{"compound": "In", "space_group": "R-3m", "lab value": "In (I4/mmm): volume = 26.14 Å³/atom (diffraction)", "method": "WC", "volume per atom [Å^3/atom]": 26}
{"compound": "orthorhombic SrAs", "space_group": "Immm, No. 71", "method": "vdW-DF3-opt2", "volume per atom [Å^3/atom]": 32}
{"compound": "monoclinic AuCdAlTe3", "space_group": "Cm, No. 8", "method": "HSE06 hybrid DFT", "volume per atom [Å^3/atom]": 32}
{"compound": "tetragonal CaCo2SiSb", "space_group": "I4mm, No. 107", "method": "r2SCAN meta-GGA", "volume per atom [Å^3/atom]": 17}